Calculated properties

Calculations on Pb2CaI6 [C2/m] with MS0 yield a hole mass (harmonic mean over directions) of 0.767 m_e.
With PET-OMat-S (machine-learned potential), we obtain for Sc2SbTe [P4/mmm] a formation energy of -1.04 eV/atom.
Calculations on Hf2BC [Amm2] with rVV10 yield a density of states within about 0.2 eV of the Fermi level of 0.334 states/eV per atom and a mean Fermi velocity of 5.017 10⁵ m/s.
With DFT-r2SCAN, we obtain for Sc3AlN4 [Cmmm] (-0.5% biaxial strain in the (001) plane) a volume of 10.6 Å³/atom.
With DFT-r2SCAN, we obtain for AlIn2Sc2N5 [R3m] a volume of 11.3 Å³/atom.
Calculations on Mo5Nb3 [C2] with DFT-PBEsol yield a lowest optical phonon at the zone centre (negative if imaginary) of 171.7 cm⁻¹, an electron-phonon coupling constant λ of 0.263 and an electrons' mean free path at 300 K of 16.44 nm.
With TASK, we obtain for AlReNb6 [Pm-3] a density of states within about 0.2 eV of the Fermi level of 0.576 states/eV per atom.
Calculations on half-Heusler PtTiGe (+1% uniaxial strain along [001]) with SOGGA11 (remark: without LO-TO splitting) yield a highest zone-center phonon frequency of 248 cm-1.
With DFT-PBEsol, we obtain for SrGaAs [P3m1] (remark: without LO-TO splitting) a highest zone-center phonon frequency of 190 cm-1.
Measurements on Mg2P2O7 (monoclinic, P21/c) find a density of 3.058 g/cm³. Calculations on thortveitite-type magnesium pyrophosphate with DFT-HSE06 yield a lattice constant a of 6.448 Å, a lattice constant b of 8.288 Å, a lattice constant c of 4.507 Å, a density of 3.159 g/cm³, a mean distance to the nearest neighbour of 1.617 Å and a β of the conventional cell of 103.7 °.
With rVV10, we obtain for NSe2 [Im-3] (remark: without LO-TO splitting) a highest zone-center phonon frequency of 933 cm-1.
With MACE-MPA-0+D3(BJ) (machine-learned potential), we obtain for In2TeS4 [C2/m] (-2.25% biaxial strain in the (001) plane) a lowest optical phonon at the zone centre (negative if imaginary) of 39.06 cm⁻¹.
With DFT-HSE06, we obtain for Ba2Au2Sn [C2/m] a density of states within about 0.4 eV of the Fermi level of 0.282 states/eV per atom.
With MACE-MPA-0 (machine-learned potential), we obtain for Mg4SSeTe2 [P3m1] an elastic constant C44 of 13.30 GPa, a Poisson's ratio (Hill average) of 0.344, a longitudinal speed of sound in a polycrystal of 4.480 km/s, a transverse speed of sound in a polycrystal of 2.184 km/s and an elastic Debye temperature of 235.9 K.
Calculations on Cu3Au3Ti2ZrHf3 [Cmm2] with CHGNet 0.3.0 (machine-learned potential) yield a volume of 17.8 Å³/atom.
With BEEF-vdW, we obtain for ScNb2B6 [P6/mmm] (remark: without LO-TO splitting) a highest zone-center phonon frequency of 819 cm-1.
Calculations on PtZrGe [F-43m] with DFT (LDA) yield an elastic constant C44 of 82.23 GPa, a Poisson's ratio (Hill average) of 0.326, a longitudinal speed of sound in a polycrystal of 4.979 km/s, a transverse speed of sound in a polycrystal of 2.531 km/s and an elastic Debye temperature of 316.6 K.
Calculations on Hf3MgC [Pm-3m] with DFT (LDA) yield a density of states within about 0.2 eV of the Fermi level of 0.443 states/eV per atom, a shear modulus (Hill average) of 101.0 GPa, a Young's modulus (Hill average) of 247.1 GPa, an elastic constant C11 of 322.2 GPa, an elastic constant C12 of 62.12 GPa and an elastic constant C44 of 85.26 GPa.
With PET-OMat-S (machine-learned potential), we obtain for Ga4Cu2Fe [I4/mmm] (on the lattice of FeCu2Al4) (remark: without LO-TO splitting) a highest zone-center phonon frequency of 285 cm-1.
Calculations on GaAuV [P-62m] (on the lattice of VIrGa) with DFT-r2SCAN yield a net magnetic moment of 0.84 μB/atom.
With DFT-PBEsol, we obtain for Au3Pt [C2/m] a volume of 16.5 Å³/atom.
With PBEsol+D3(BJ), we obtain for Cu2BaSiS4 [I-42m] a volume of 19.4 Å³/atom.
Calculations on ZnIr3W2 [P4/mmm] with DFT (LDA) yield a volume of 14.0 Å³/atom.
With DFT-PBEsol, we obtain for Pt3YP [P4mm] (-1% biaxial strain in the (001) plane) a density of states within about 0.2 eV of the Fermi level of 0.416 states/eV per atom, an energy relative to the unstrained cell of 3.253 meV/atom and a mean in-plane stress, positive in tension of -3.166 GPa.
When Co2AlTi (Fm-3m) is measured, the ordered moment is 0.35 μB (for Co). Calculations on Co2AlTi [P4/mmm] with AM05 yield a density of states within about 0.4 eV of the Fermi level of 0.736 states/eV per atom, a spin polarisation near the Fermi level of 12.96 % and a largest spin moment on one atom of 0.389 μB.
Calculations on FeCr3Mo2 [R-3m] (at 8 GPa) with DFT-HSE06 yield a volume of 12.1 Å³/atom.
Calculations on BiHgOS [C2] with TASK yield a theoretical band gap of 2.40 eV.
Calculations on Nb3TaP3N [Cm] with DFT (LDA) (remark: doubtful: it includes the strain energy of another functional's geometry) yield an energy of mixing from TaNb3P4 and TaNb3N4 in the Cm structure of 154.3 meV/atom.
With PET-MAD-S 1.6 (machine-learned potential), we obtain for cubic perovskite rubidium calcium chloride (remark: without LO-TO splitting) a highest zone-center phonon frequency of 287 cm-1.
With DFT-HSE06, we obtain for ZnCaNa2F6 [Fm-3m] a theoretical smallest direct gap of 6.907 eV.
With DFT-HSE06, we obtain for Mn3PtC [P-4m2] (remark: doubtful) a density of states within about 0.4 eV of the Fermi level of 0.291 states/eV per atom and a largest spin moment on one atom of 3.762 μB.
With DFT-r2SCAN, we obtain for Tl3PS3 [R3m] a volume of 26.7 Å³/atom.